monoclinic AgP2 in P21/c, shear strain of +3% between the [001] and [010] directions by SevenNet-0 (machine-learned potential) → strain-induced change in total energy 0.808 meV/atom, shearing stress 0.458 GPa
Hf3ZrO8 in P-4m2 by DFT-HSE06 → computed Eg (direct) 6.073 eV
Ni2GeO4 in Fd-3m, +0.75% biaxial strain in the (001) plane by DFT-r2SCAN → orientationally averaged effective hole mass (harmonic average) 1.516 m_e, largest on-site spin moment 1.660 μB, strain-induced change in total energy 0.931 meV/atom, mean in-plane stress σ∥ (positive = tensile) 2.318 GPa; vs observed: unstrained Ni2GeO4 (spinel, Fd-3m): ordered moment 2.2 μB (for Ni, neutron diffraction)
Sn3Ge4S7 in C2/m by DFT-PBE → mean distance d_avg of the 6 nearest atoms from the S site 2.810 Å
tetragonal Cu4GaAsO8 in I-4m2 by DFT-PBEsol → cell volume per atom 11.0 A^3/atom
Nb2O5 in Pmm2, -0.5% biaxial strain in the (010) plane by DFT-PBEsol → cell volume per atom 12.2 A^3/atom; vs observed: unstrained Nb2O5 (C2/c): volume 11.91 Å³/atom (diffraction)
rhombohedral ordered In0.4Al0.6P0.4As0.6 in R3m, biaxial ε∥ = -0.5%, (11-20) plane by MACE-MPA-0 (machine-learned potential) → cell volume per atom 24.3 A^3/atom
cubic YPt3B in Pm-3m by DFT-PBE → near-Fermi-level density of states (DOS, window half-width ≈ 0.2 eV) 0.595 states/eV per atom